LDA predicts that In4P (P-3m1) (remark: doubtful: it includes the strain energy of another functional's geometry) has a ΔEf of 0.0 eV per atom.
HSE06 gives Ba2FeF6 (No. 139) a maximum spin magnetic moment on a single atom of 3.719 μB. As measured, it has an ordered moment of 3.46 μB (for Fe, 4.2 K).
SevenNet-0 (machine-learned potential) predicts that CaCu2Sn2 (No. 63) has a ΔEf of -0.3 eV per atom.
rMGGAC gives CrPd2 (Fmmm) an electronic density of states near the Fermi level (within about 0.4 eV) of 0.731 states/eV per atom and a maximum spin magnetic moment on a single atom of 3.216 μB.
LDA gives TiNi3Ge2 (No. 194) an electronic density of states near the Fermi level (within about 0.4 eV) of 0.719 states/eV per atom.
LDA predicts that HfZrIr2Co2In2 (No. 115) has a bulk elastic modulus of 203 GPa.
HSE06 predicts that zircon-type ScVO4 (I41/amd) (-1.2% uniaxial strain along [001]) has a calculated smallest valence-to-conduction band gap at the same k-point of 4.292 eV, a median of the optical transition energies of 8.621 eV, an E(ε) − E(0) of 1.424 meV/atom and a σ (uniaxial, tension positive) of -3.184 GPa. Experiment gives unstrained ScVO4 (I41/amd) an optical gap of 3.49 eV (77 K, lowest band of the luminescence excitation spectrum).
r2SCAN gives CoFePtNi (P4mm) a ΔEf of -0.1 eV per atom.